GaTe (gallium telluride), 2D sheet, +1% biaxial strain in its plane
functional: DFT (LDA)
electron affinity: 4.09 eV

In2AsSb (P-4m2), -2.25% biaxial strain in the (100) plane
functional: DFT (r2SCAN)
lattice constant c: 6.196 Å
density: 5.724 g/cm³
mean distance to the nearest neighbour: 2.685 Å
shortest distance from As to its first shell of neighbours: 2.646 Å
longest distance from As to its first shell of neighbours: 2.674 Å
strain normal to the (100) plane: 1.702 %

SiC (silicon carbide) (P-6m2), started as WC type
functional: GFN1-xTB (tight binding)
density of states within about 0.2 eV of the Fermi level: 0.402 states/eV per atom
mean Fermi velocity: 5.727 10⁵ m/s
energy relative to the P-6m2 structure: 957.1 meV/atom

NiSi2 (nickel disilicide) (Fm-3m)
functional: DFT (r2SCAN)
density of states within about 0.2 eV of the Fermi level: 0.271 states/eV per atom
mean Fermi velocity: 6.647 10⁵ m/s

AuCuSn8 (C222), +0.5% biaxial strain in the (001) plane
functional: SevenNet-l3i5 (machine-learned potential)
energy relative to the unstrained cell: 0.229 meV/atom
mean in-plane stress, positive in tension: 0.287 GPa

BN (boron nitride) (P-6m2)
functional: rev-vdW-DF2
lattice constant a: 2.512 Å
density: 2.312 g/cm³
mean distance to the nearest neighbour: 1.450 Å
shortest distance from B to its first shell of neighbours: 1.450 Å
longest distance from B to its first shell of neighbours: 1.450 Å
observed: a = 2.504, c = 6.674 Å (α-BN, graphite type); BN (phase not stated): density = 2.3 g/cm³ (pyrolytic)

FeCl2 (ferrous chloride) (R-3m), +1.5% biaxial strain in the (0001) plane
functional: LDA (VWN)
density of states within about 0.2 eV of the Fermi level: 0.914 states/eV per atom
mean Fermi velocity: 1.235 10⁵ m/s
spin polarisation near the Fermi level: -100 %
largest spin moment on one atom: 3.499 μB
observed: unstrained FeCl2 (CdCl2 type, R-3m): ordered moment = 4.5 μB (for Fe, extrapolated to 0 K)

BiAsSTe2 (R3m)
functional: PW91
remark: doubtful: the gap is so narrow that the bands may be crossed or inverted
calculated smallest direct gap: 0.095 eV

In2Ga2SSe3 (P3m1), -2% biaxial strain in the (0001) plane
functional: PET-MAD-S 1.6+D3(BJ) (machine-learned potential)
energy relative to the unstrained cell: 6.974 meV/atom
mean in-plane stress, positive in tension: -2.243 GPa

CaMgNH (I41md), +1.5% biaxial strain in the (100) plane
functional: DFT-PBE
energy relative to the unstrained cell: 2.626 meV/atom
mean in-plane stress, positive in tension: 2.004 GPa

Co9Pd (Amm2)
functional: DFT-PBE
density: 9.299 g/cm³
mean distance to the nearest neighbour: 2.465 Å
lattice constant a: 4.073 Å
lattice constant b: 12.73 Å
lattice constant c: 4.386 Å
mean distance from the Pd site to its 12 nearest neighbours: 2.569 Å

TiTaRuCo (P4mm), +3% biaxial strain in the (110) plane
functional: MACE-MPA-0 (machine-learned potential)
volume: 14.8 Å³ per atom

Cr3GaN (Pm-3m), on the lattice of Co3GaN
functional: DFT (LDA)
net magnetic moment: 0.00 μB per atom

TlGeI3 (R3m)
functional: DFT-PBEsol
calculated band gap: 0.42 eV

Na2LiSbO4 (P-6m2)
functional: DFT (r2SCAN)
calculated band gap: 0.00 eV

MoSSe (P3m1)
functional: PBE+D3(BJ)
calculated smallest direct gap: 1.183 eV

TaNb4P5 (P-6m2)
functional: DFT-PBE
volume: 16.0 Å³ per atom

Sb2S3 (R-3m), -0.75% biaxial strain in the (0001) plane
functional: PBE+D3(BJ)
remark: without LO-TO splitting
highest zone-center phonon frequency: 294 cm⁻¹

LaB12Pb (P4/mmm), +1% biaxial strain in the (001) plane
functional: PET-MAD-S 1.6 (machine-learned potential)
energy relative to the unstrained cell: 2.517 meV/atom
mean in-plane stress, positive in tension: 3.822 GPa

ZnTe (zinc telluride), -1% biaxial strain in the (001) plane
functional: DFT-PBE
density: 5.482 g/cm³
mean distance to the nearest neighbour: 2.668 Å
shortest distance from Zn to its first shell of neighbours: 2.668 Å
longest distance from Zn to its first shell of neighbours: 2.668 Å
strain normal to the (001) plane: 1.067 %
observed: unstrained ZnTe (zincblende, F-43m): density = 5.65 g/cm³ (300 K)

Ta2S5 (Pbam)
functional: DFT-PBEsol
remark: doubtful
static dielectric constant: 30.7

Fe4Ni (Fmmm), -1% biaxial strain in the (001) plane
functional: EAM (force field)
energy relative to the unstrained cell: 2.676 meV/atom
mean in-plane stress, positive in tension: -3.771 GPa

TiSnS4, sheet
functional: HSEsol
ionization potential: 7.02 eV

Sn2GeSi (Pmm2), +1% uniaxial strain along [001]
functional: DFT-PBE
energy relative to the unstrained cell: 0.540 meV/atom
uniaxial stress, positive in tension: 0.611 GPa

Ti3Zn (Pmm2), +1.5% biaxial strain in the (001) plane
functional: PET-OMat-S (machine-learned potential)
energy relative to the unstrained cell: 3.351 meV/atom
mean in-plane stress, positive in tension: 2.172 GPa

BaHgO2 (R-3m), +2.4% uniaxial strain along [1-100], other dimensions held
functional: DFT-PBE
mean electron effective mass: 0.58 electron masses

B2 CoTi (Pm-3m)
functional: SCAN
remark: doubtful
spin polarisation near the Fermi level: 55.54 %

RuNbO4 (P21/c)
functional: LAK
remark: doubtful: it includes the strain energy of another functional's geometry
formation energy: -1.97 eV per atom

In3AlN4 (Pm), +1% uniaxial strain along [100]
functional: DFT (r2SCAN)
longest distance from In to its first shell of neighbours: 2.226 Å
mean transverse strain: -0.255 %

spinel nickel chromite (Fd-3m), -2.25% uniaxial strain along [001]
functional: rigid-ion Morse (force field)
energy relative to the unstrained cell: 2.316 meV/atom
uniaxial stress, positive in tension: -2.999 GPa

In2GaP3 (P3m1), +0.5% biaxial strain in the (0001) plane
functional: HSE06@PBE
calculated smallest direct gap: 1.282 eV

NaTl-type LiGa
functional: DFT-PBEsol
remark: doubtful
mean distance to the nearest neighbour: 2.688 Å
lattice constant a: 6.207 Å
mean distance from the Ga site to its 8 nearest neighbours: 2.688 Å
observed: a = 6.169 Å (diffraction)